[r²SCAN+D3(BJ)-ATM] monoclinic CGa3GeN3 (space group #6), at 1.5 gigapascals: theoretical minimum vertical band gap = 2.551 eV
[GW (G0W0 from PBE)] YAlAs2 (space group P3m1): theoretical minimum vertical band gap = 2.010 eV
[hybrid DFT (HSE06)] cubic PPdY (space group #216): theoretical minimum vertical band gap = 1.429 eV, direction-averaged hole mass mh (harmonic mean) = 0.160 m_0
[DFT-PBEsol] rhombohedral Br6K2LaRb (space group #146), using the RbK2LaI6 cell parameters: theoretical minimum vertical band gap = 3.998 eV
[HSEsol+SOC] rhombohedral As4Ga4HgSe (space group #160): theoretical minimum vertical band gap = 0.702 eV
[DFT (LDA)] hexagonal indium monosulfide (space group #194): theoretical minimum vertical band gap = 0.568 eV [experimental value: InS (orthorhombic, Pnnm): smallest direct gap 2.58 eV (single crystal, 10 K, optical absorption)]
[TASK] monoclinic ordered Cs0.5Rb0.5BiS2 (space group #5): theoretical minimum vertical band gap = 3.203 eV
[hybrid DFT (HSE06)] rhombohedral CCsNO (space group #160): theoretical minimum vertical band gap = 5.775 eV
[hybrid DFT (HSE06)] rhombohedral Al3BGaP5 (space group #160), -2% (0001) biaxial strain: theoretical minimum vertical band gap = 1.881 eV
[DFT (LDA)] cubic H6IrK2Na (space group #225), -0.8% (110) biaxial strain: theoretical minimum vertical band gap = 2.432 eV
[B3LYP] rhombohedral ordered TiPdGe0.5Si0.5 (space group #160): theoretical minimum vertical band gap = 2.095 eV, Voigt–Reuss–Hill shear modulus = 53.65 GPa, Young's modulus (Voigt–Reuss–Hill average) = 142.8 GPa, elastic stiffness c11 = 229.9 GPa, elastic stiffness c12 = 104.4 GPa, elastic stiffness c13 = 87.97 GPa
[hybrid DFT (HSE06)] orthorhombic BaCdO6Pt2 (space group #38): theoretical minimum vertical band gap = 2.478 eV
[r²SCAN+D3(BJ)-ATM] α-tetraphosphorus pentasulfide: theoretical minimum vertical band gap = 2.612 eV
[r²SCAN+D4] monoclinic Br5ILi2Te (space group #8), uniaxially strained by +1% along [100]: theoretical minimum vertical band gap = 2.389 eV
[B3LYP] Sb2Se3 (space group P-3m1): theoretical minimum vertical band gap = 1.103 eV [experimental value: Sb2Se3 (orthorhombic, Pnma): smallest direct gap 1.17 eV (298 K)]
[hybrid DFT (HSE06)] tetragonal AlBN2 (space group #115), at 2 gigapascals: theoretical minimum vertical band gap = 4.513 eV
[WC] monoclinic CsF6InZr (space group #5): theoretical minimum vertical band gap = 4.316 eV
[evGW0@PBEsol] tetragonal ClF5Sn2 (space group #107), using the Pb2ClF5 cell parameters: theoretical minimum vertical band gap = 6.417 eV
[revPBE0] trigonal Cl6CsLiTe (space group #149), at 4 gigapascals: theoretical minimum vertical band gap = 3.956 eV
[DFT-PBEsol] trigonal ordered Ga0.5Al0.5P0.75As0.25 (space group #156): theoretical minimum vertical band gap = 1.134 eV
[PBEsol+D3(BJ)] tetragonal BiCa2Rb2Sb (space group #99), using the K2Ca2SbBi cell parameters: theoretical minimum vertical band gap = 1.665 eV
[r²SCAN0] trigonal Ba2CaSe3 (space group #164): theoretical minimum vertical band gap = 4.183 eV
[HSE12] tetragonal AsIn3P2 (space group #115): theoretical minimum vertical band gap = 1.277 eV
[hybrid DFT (HSE06)] monoclinic La2O2S3Sr2 (space group #12): theoretical minimum vertical band gap = 3.368 eV
[revTPSS] trigonal lithium hexafluoroplumbate (space group #162): theoretical minimum vertical band gap = 3.231 eV
[hybrid DFT (HSE06)] cubic Ca6Se8Zr (space group #225): theoretical minimum vertical band gap = 2.540 eV
[DFT (LDA)] cubic gold(I) sulfide (space group #224), [111] axis strained by +1.6%, remaining dimensions unchanged (remark: doubtful: the result may owe much to the strain of another method's geometry): theoretical minimum vertical band gap = 1.823 eV
[hybrid DFT (HSE06)] monoclinic ordered Cd0.5Zn0.5S0.25Te0.5Se0.25 (space group #6): theoretical minimum vertical band gap = 1.042 eV
[GLLB-SC] CdI2-type silicon disulfide (space group #164), +3% biaxial strain in (0001), no Poisson relaxation: theoretical minimum vertical band gap = 3.110 eV
[DFT (r2SCAN)] Be2RuH6 (space group Fm-3m): theoretical minimum vertical band gap = 3.456 eV
[SCAN] orthorhombic Al3AsNP (space group #44), at 2.5 gigapascals: theoretical minimum vertical band gap = 0.851 eV
[DFT-PBEsol] B2CSe (space group I-42d), on the lattice of B2CS: theoretical minimum vertical band gap = 0.511 eV